DFT results

CaYTi$_{2}$O$_{6}$ (P2$_{1}$) / r2SCAN+U / mean atomic volume: 11.4 Å³/atom
AgCd (Fd-3m) / r²SCAN / formation enthalpy: -0.03 eV atom⁻¹ [measured: AgCd (Pm-3m): formation enthalpy = -10.9 kJ/mol (298 K)]
Cs$_{2}$HgSe$_{2}$ (Pbam) / PBE / mean atomic volume: 43.7 Å³/atom [measured: volume = 39.83 Å³/atom (100 K, diffraction)]
Tl$_{2}$ZnF$_{8}$ (C2/m) / HSE06 / calculated lowest direct bandgap: 3.17 eV
Pb$_{2}$AlBr$_{7}$ (P1) / r2SCAN with spin-orbit coupling / α$_{R}$ (CBM, r2SCAN): 1.68 eV Å / proportion of conduction band edge spin polarization along one axis, r2SCAN meta-GGA: 99 % / overall uniaxial spin fraction at the conduction band minimum in r²SCAN: 95 % / r2SCAN VBM valley splitting: 0.000 meV
Mn$_{3}$Ni$_{8}$Cu$_{2}$Ga$_{3}$ (P4/mmm) / r²SCAN / magnetic moment: 0.89 Bohr magnetons per atom
K$_{2}$CoMnS$_{4}$ (I-4) / r²SCAN / mean atomic volume: 24.1 Å³/atom
Ti$_{3}$O$_{3}$N$_{2}$ (Cmcm) / r2SCANh / formation enthalpy: -2.65 eV atom⁻¹
Sr2GaOsO6 (I4/m) / r²SCAN / magnetic moment: 0.00 Bohr magnetons per atom
La$_{2}$In$_{3}$ (P4/mbm) / r²SCAN / mean atomic volume: 30.3 Å³/atom
KBF2(OH)2 (P212121) / the Bethe-Salpeter equation (on r2SCAN's bands) / Bethe-Salpeter binding energy E$_{b}$ of the first singlet exciton: 1.681 eV / E(first bright exciton) − E(S$_{1}$): 266 meV / splitting between the lowest singlet and the first non-dark singlet: 84 meV / total oscillator strength f$_{tot}$ of the first bright exciton: 1.01 per nm³ / oscillator strength of the first bright exciton along its strongest polarization direction: 3.0 per nm³ / singlet–triplet exchange splitting of the lowest exciton: 214.2 meV
CaRu$_{2}$Zn$_{3}$ (P6/mmm) / r²SCAN / D$_{calc}$: 7.32 g cm⁻³ / atomization energy per atom: 3.31 eV atom⁻¹ / density of states at the Fermi energy: 0.348 per eV per atom